DFT results

Experiment gives CH7N7O4 (Pc) a = 3.599 Å (single crystal, 293 K, single-crystal X-ray diffraction, on the paper's own axes). CH7N7O4 (Pc, monoclinic) (biaxially strained by +2.4% in the (001) plane) was studied in r2SCAN+D3(BJ), where its a-axis lattice constant equals 3.470 Å, its lattice parameter b equals 7.455 Å, its lattice constant c equals 13.45 Å, its density equals 1.734 g/cm^3, its mean nearest-neighbour distance equals 1.116 Å and its minimum distance from H to its nearest neighbors equals 1.007 Å.
As2Sc3Se (P-3m1, trigonal) was studied in r²SCAN, where its a-axis lattice constant equals 3.876 Å, its lattice constant c equals 9.507 Å, its density equals 4.883 g/cm^3 and its mean nearest-neighbour distance equals 2.710 Å.
ordered Si0.5Sn0.5 (Pnnm, orthorhombic) was studied in r²SCAN, where its a-axis lattice constant equals 6.010 Å, its lattice parameter b equals 8.460 Å, its lattice constant c equals 4.254 Å, its density equals 4.508 g/cm^3 and its mean nearest-neighbour distance equals 2.474 Å.
Sr4Cr3O10 (I4/mmm) (-1.6% biaxial strain in the (001) plane) was studied in r²SCAN (remark: not the ground state), where its a-axis lattice constant equals 3.776 Å, its lattice constant c equals 28.31 Å, its density equals 5.485 g/cm^3, its mean nearest-neighbour distance equals 2.067 Å, its minimum distance from O to its nearest neighbors equals 1.888 Å and its maximum distance from O to its first-shell neighbors equals 2.003 Å.
Ge2Pd5Sr (Immm, orthorhombic) (biaxially strained by +3.6% in the (001) plane) was studied in r²SCAN, where its a-axis lattice constant equals 4.124 Å, its lattice parameter b equals 7.446 Å, its lattice constant c equals 9.665 Å, its density equals 8.560 g/cm^3, its mean nearest-neighbour distance equals 2.549 Å and its minimum distance from Sr to its nearest neighbors equals 3.193 Å.
Within r²SCAN, MnNiO7V2 (C2, monoclinic) (uniaxially strained by -4.5% along [001]) (remark: not the ground state) is found to have an a-axis lattice constant of 6.535 Å, a lattice parameter b of 8.671 Å, a lattice constant c of 4.752 Å, a density of 4.143 g/cm^3, a mean nearest-neighbour distance of 1.767 Å and a minimum distance from Ni to its nearest neighbors of 2.036 Å.
When unstrained AuIn2 (Fm-3m) is measured, the density is 10.3 g/cm³. Within r²SCAN, AuIn2 (Pnma, orthorhombic) (biaxially strained by +1% in the (010) plane) is found to have an a-axis lattice constant of 7.595 Å, a lattice parameter b of 4.124 Å, a lattice constant c of 8.702 Å, a density of 10.40 g/cm^3, a mean nearest-neighbour distance of 2.841 Å and a minimum distance from In to its nearest neighbors of 2.760 Å.
Within r²SCAN, Fe2S2SeTe (Pm, monoclinic) is found to have an a-axis lattice constant of 4.831 Å, a lattice parameter b of 3.564 Å, a lattice constant c of 5.737 Å, a density of 6.450 g/cm^3, a mean nearest-neighbour distance of 2.312 Å and a β angle of the conventional unit cell of 94.78 °.
Within r²SCAN, Hf2InV (P4/mmm, tetragonal) is found to have an a-axis lattice constant of 3.387 Å, a lattice constant c of 6.843 Å, a density of 11.05 g/cm^3, a mean nearest-neighbour distance of 2.891 Å, a minimum distance from Hf to its nearest neighbors of 2.835 Å and a maximum distance from Hf to its first-shell neighbors of 3.387 Å.
Ge2PbSi (Amm2, orthorhombic) (uniaxially strained by -0.8% along [100]) was studied in r²SCAN, where its a-axis lattice constant equals 4.111 Å, its lattice parameter b equals 8.414 Å, its lattice constant c equals 12.02 Å, its density equals 6.081 g/cm^3, its mean nearest-neighbour distance equals 2.489 Å and its minimum distance from Si to its nearest neighbors equals 2.401 Å.
MoCoNi2Si5 (Imm2) (+1% biaxial strain in the (100) plane) was studied in r²SCAN, where its a-axis lattice constant equals 3.762 Å, its lattice parameter b equals 3.827 Å, its lattice constant c equals 16.84 Å, its density equals 5.652 g/cm^3, its mean nearest-neighbour distance equals 2.323 Å and its minimum distance from Co to its nearest neighbors equals 2.292 Å.
In the lab, I (Cmce) shows a = 7.159, b = 4.691, c = 9.801 Å (100 K, diffraction, on the paper's own axes) and a density of 4.93 g/cm³ (rhombic). orthorhombic I was studied in rev-vdW-DF2, where its a-axis lattice constant equals 7.331 Å, its lattice parameter b equals 4.514 Å, its lattice constant c equals 9.705 Å, its density equals 5.249 g/cm^3 and its mean nearest-neighbour distance equals 2.832 Å.
As2S2Se (R-3m, rhombohedral) (biaxially strained by +0.75% in the (0001) plane) was studied in HSE06+D3, where its a-axis lattice constant equals 3.663 Å, its lattice constant c equals 27.56 Å, its density equals 4.558 g/cm^3, its mean nearest-neighbour distance equals 2.541 Å, its minimum distance from As to its nearest neighbors equals 2.486 Å and its maximum distance from As to its first-shell neighbors equals 2.763 Å.
Within GGA-PBEsol, Al2Co3Mn (P4/mmm, tetragonal) is found to have an a-axis lattice constant of 2.825 Å, a lattice constant c of 8.432 Å, a density of 7.052 g/cm^3 and a mean nearest-neighbour distance of 2.435 Å.
In experiments on unstrained N12P6SZn4 (cubic, I-43m), a = 8.227 Å and the density is 3.86 g/cm³ (X-ray density from lattice parameter). N12P6SZn4 (I-43m, cubic) (uniaxially strained by -4.5% along [111]) was studied in r²SCAN, where its a-axis lattice constant equals 8.112 Å, its density equals 4.037 g/cm^3, its mean nearest-neighbour distance equals 1.713 Å, its minimum distance from P to its nearest neighbors equals 1.612 Å, its maximum distance from P to its first-shell neighbors equals 1.630 Å and its mean lateral strain ε_lat equals 1.169 %.
Within HSE06, At2Cl2Cs2Sn (I4/mmm, tetragonal) (2 GPa) is found to have an a-axis lattice constant of 5.498 Å, a lattice constant c of 18.63 Å, a density of 5.164 g/cm^3, a mean nearest-neighbour distance of 3.128 Å, a minimum distance from Cs to its nearest neighbors of 3.624 Å and a maximum distance from Cs to its first-shell neighbors of 3.977 Å.
Within r²SCAN, AgAl5BaNi (C2/m, monoclinic) (uniaxially strained by +0.75% along [010]) is found to have an a-axis lattice constant of 8.349 Å, a lattice parameter b of 10.29 Å, a lattice constant c of 8.344 Å, a density of 4.661 g/cm^3, a mean nearest-neighbour distance of 2.566 Å and a minimum distance from Ni to its nearest neighbors of 2.312 Å.
Mg2Pd5Ag3Au2 (Cm) (at 7.5 GPa) was studied in r²SCAN, where its a-axis lattice constant equals 11.82 Å, its lattice parameter b equals 3.985 Å, its lattice constant c equals 8.746 Å, its density equals 11.71 g/cm^3, its mean nearest-neighbour distance equals 2.744 Å and its minimum distance from Au to its nearest neighbors equals 2.740 Å.
HfSn7B4N4 (Cm) was studied in r²SCAN, where its a-axis lattice constant equals 6.503 Å, its lattice parameter b equals 6.218 Å, its lattice constant c equals 13.76 Å, its density equals 6.678 g/cm^3, its mean nearest-neighbour distance equals 2.057 Å and its β angle of the conventional unit cell equals 97.72 °.
Within r²SCAN, NbTaTl2Zn4 (P4/mmm, tetragonal) (biaxially strained by +1% in the (110) plane) is found to have an a-axis lattice constant of 4.129 Å, a lattice constant c of 16.25 Å, a density of 11.32 g/cm^3, a mean nearest-neighbour distance of 2.891 Å, a minimum distance from Ta to its nearest neighbors of 2.887 Å and a maximum distance from Ta to its first-shell neighbors of 2.944 Å.
Sr2Zr3O8 (C2/m) was studied in HSE06, where its a-axis lattice constant equals 11.85 Å, its lattice parameter b equals 6.561 Å, its lattice constant c equals 5.481 Å, its density equals 4.809 g/cm^3, its mean nearest-neighbour distance equals 2.133 Å and its β angle of the conventional unit cell equals 110.8 °.
Within r²SCAN, NiAuIn (Imma) (+0.8% uniaxial strain along [010]) is found to have an a-axis lattice constant of 5.534 Å, a lattice parameter b of 6.698 Å, a lattice constant c of 5.955 Å, a density of 11.15 g/cm^3, a mean nearest-neighbour distance of 2.633 Å and a minimum distance from Au to its nearest neighbors of 2.633 Å.
CrRh3 (Pm-3m, cubic) (uniaxially strained by +2.4% along [111]) was studied in r²SCAN, where its a-axis lattice constant equals 3.811 Å, its density equals 10.83 g/cm^3, its mean nearest-neighbour distance equals 2.670 Å, its minimum distance from Cr to its nearest neighbors equals 2.670 Å, its maximum distance from Cr to its first-shell neighbors equals 2.720 Å and its mean lateral strain ε_lat equals -0.393 %.
In the lab, Ar (fcc, Fm-3m) shows a density of 1.77 g/cm³. Within HSE06+D3, bcc Ar is found to have an a-axis lattice constant of 4.456 Å, a density of 1.499 g/cm^3 and a mean nearest-neighbour distance of 3.859 Å.